Simulation summary

| crystal | symmetry | experimental value | theory | remark | result |
|---|---|---|---|---|---|
| LaNi4Sn12 | Im-3, #204 | - | DFT-r2SCAN | - | formation energy -0.21 eV/atom |
| PbVO3Cl | Pnma, #62 | - | r²SCAN+rVV10 | - | formation energy -2.14 eV/atom |
| YAg2ScO4 | P-3m1, #164 | - | DFT-r2SCAN | - | electron mass (in the ab plane) 1.1 m_e; electron mass (along c) 0.34 m_e |
| Rb2Li2NpSe4 | C2/m | - | r²SCAN+rVV10 | - | electrons per atom (filled shells, Rb 4p) 6.0; band centre from the valence band top (filled shells, Rb 4p) -10.55 eV; electrons per atom (filled shells, Np 6d) 2.3; electrons per atom (filled shells, Np 5f) 3.9; band centre from the valence band top (filled shells, Np 5f) -0.66 eV; electrons per atom (filled shells, Se 4p) 4.9 |
| NaLiBaGeS4 | I-4, #82 | - | DFT-r2SCAN | - | mean Bader basin volume (Na) 10.2 Å³; mean Bader basin volume (Li) 3.8 Å³; mean Bader basin volume (Ba) 27.3 Å³; mean Bader basin volume (Ge) 12.5 Å³; mean Bader basin volume (S) 33.9 Å³ |
| Y2ScZrP4 | P2/m, #10 | - | DFT-r2SCAN | - | reflectance (450 nm) 40 %; reflectance (550 nm) 39 %; reflectance (633 nm) 35 %; reflectance (650 nm) 35 % |
| Na2AgSnBr5 | Cmc21 | - | r²SCAN+rVV10 | - | mean Bader charge (Na) 0.89 e; mean Bader charge (Ag) 0.48 e; mean Bader charge (Sn) 1.16 e; mean Bader charge (Br) -0.69 e |
| KClO3 | Pnma, #62 | - | DFT-r2SCAN | - | mean Bader basin volume (K) 19.8 Å³; mean Bader basin volume (Cl) 12.3 Å³; mean Bader basin volume (O) 17.3 Å³ |
| Ni4CuSn | C2/m, #12 | - | DFT-r2SCAN | - | nearest neighbours (Ni–Ni) 2.47 Å; nearest neighbours (Ni–Cu) 2.51 Å; nearest neighbours (Ni–Sn) 2.57 Å |
| RbCdCl3 | Pnma, #62 | refractive index 1.694 (powder, at 589 nm, least principal value, grain immersion in white light) | r²SCAN+rVV10 shifted to the HSE06 gap | - | refractive index at long wavelengths 1.75; electronic permittivity 3.07; refractive index at 589 nm 1.78; birefringence at long wavelengths 0.018; birefringence at 589 nm 0.019; Abbe number 41 |
| CsNaHgTe2 | I-4m2 | - | DFT-HSE06 | - | calculated least direct gap 1.12 eV; calculated band gap with spin-orbit coupling 0.92 eV; calculated least direct gap with spin-orbit coupling 0.92 eV |
| Rb2KCeCl6 | P21/c | - | r²SCAN+U | - | site moments (Ce) 0.99 μB |
| V6Zn2C | P-62m, #189 | - | DFT-r2SCAN | metallic, and in good metals electrons carry most of the heat | bulk over shear modulus 2.09; longitudinal sound speed 6.62 km/s; transverse sound speed 3.58 km/s; mean sound speed 3.99 km/s; Debye temperature 513 K; minimum lattice thermal conductivity 1.4 W/(m K) |
| C6H16N2S4W | P-1 | - | r²SCAN+rVV10 | - | calculated least direct gap with spin-orbit coupling 2.53 eV |
| C8H9F8N4NiSb | P4/nmm, #129 | - | r²SCAN+rVV10 | - | mean electron effective mass 3.70 m_e |
| PdTcO5 | P1 | - | r²SCAN+rVV10 | - | calculated least direct gap 0.72 eV |